DFT results

Tl₃YPu₂Te₆ (thallium yttrium plutonium telluride) in C2/m, monoclinic was studied in r2SCAN+rVV10, where its magnetic moment equals 0.00 μB per atom.

Within r2SCAN+U, Mn₃Cr(PO₄)₆ in R3, rhombohedral is found to have a magnetic moment of 0.26 μB per atom.

Within r2SCAN+U, CsMo₃O₈ (cesium molybdenum oxide) in P-3m1, trigonal is found to have a magnetic moment of 0.00 μB per atom.

wurtzstannite Cu₂MnGeSe₄ was studied in r2SCAN, where its magnetic moment equals 0.00 μB per atom.

Within r2SCAN, intermetallic Zr₆FeNi in Amm2, orthorhombic is found to have a magnetic moment of 0.00 μB per atom.

Within r2SCAN, intermetallic WNi₁₂Zn₃ in P4/mmm, tetragonal is found to have a magnetic moment of 0.00 μB per atom.

Within r2SCAN, tricobalt boride (Co₃B) in Cmcm, orthorhombic is found to have a magnetic moment of 1.07 μB per atom. Measurements on Co3B (Pnma) find a net moment of 0.825 μB/atom (at a low temperature, on a bulk sample).

intermetallic Ni₁₅Zn₄Al in P4/mmm, tetragonal was studied in r2SCAN, where its magnetic moment equals 0.34 μB per atom.